strontium pyroniobate (Sr₂Nb₂O₇) (Cmc2₁, #36), under uniaxial strain of -2.4% in the [001] direction
functional: PET-OMat-S (machine-learned potential)
cell volume per atom: 14 Å3/atom
experiment: unstrained Sr2Nb2O7 (Cmc21): volume 13.58 Å³/atom (diffraction)

WV4 (I4/m), +1% biaxial strain in the (001) plane
functional: PBEsol
cell volume per atom: 14 Å3/atom

Na₃Ba₃As₂Bi (P6̄2m, #189), at 3 gigapascals
functional: LDA
cell volume per atom: 28 Å3/atom

In₂Al₄As₅Bi (P3m1, #156), (0001)-plane biaxial strain: -0.75%
functional: MACE-MPA-0 (machine-learned potential)
cell volume per atom: 27 Å3/atom

Ca3HfTiO7 (I4mm), at 4 GPa
functional: SevenNet-l3i5 (machine-learned potential)
cell volume per atom: 13 Å3/atom

C₁₂H₃₆Cl₁₂O₆S₆Tc₃ (P1̄, #2)
functional: r2SCAN+rVV10
cell volume per atom: 13 Å3/atom

Lu₅N₃O₃ (Pmm2, #25)
functional: PBEsol
cell volume per atom: 18 Å3/atom

SnS2 (P21/c)
functional: r2SCAN+D3(BJ)
cell volume per atom: 27 Å3/atom

lithium hexafluoromolybdate(IV) (Li₂MoF₆) (P312, #149), (0001)-plane biaxial strain: -1%
functional: WC
cell volume per atom: 11 Å3/atom
experiment: unstrained Li2MoF6 (P42/mnm): volume 11.21 Å³/atom (diffraction)

SrRuO3 (I4/mcm), at 1.5 GPa
functional: BEEF-vdW
cell volume per atom: 13 Å3/atom
experiment: SrRuO3 (Pnma) at ambient pressure: volume 12.08 Å³/atom (diffraction)

W₃Ta₅ (Im3̄m, #229)
functional: EAM (force field)
cell volume per atom: 17 Å3/atom

ZnFeV₄ (P4/mmm, #123)
functional: PBEsol
cell volume per atom: 13 Å3/atom